Simulation summary

rhombohedral BaMn2(AsO4)2 (R-3); r²SCAN+U; magnetization M: 0.00 μ_B/atom
orthorhombic Ca2AgAuO4 (Cmce); r²SCAN; density: 6.80 g/cc; E_coh: 4.49 eV atom⁻¹
Ta5Re4Ni (P4/m); r²SCAN; density: 17.86 g/cc; decomposition energy ΔEd (compound minus competing phases): 74 meV/atom; E_coh: 7.76 eV atom⁻¹; DOS at the Fermi level: 0.29 per eV per atom
VSi2 (P6222); a learned potential, Reuss's bound at 300 K, on a structure that the potential relaxed and DFT didn't; MLFF Reuss bound on the bulk modulus at room temperature: 170.2 GPa [measured: bulk modulus 167.2 GPa (single crystal, Hill average of measured single-crystal elastic constants)]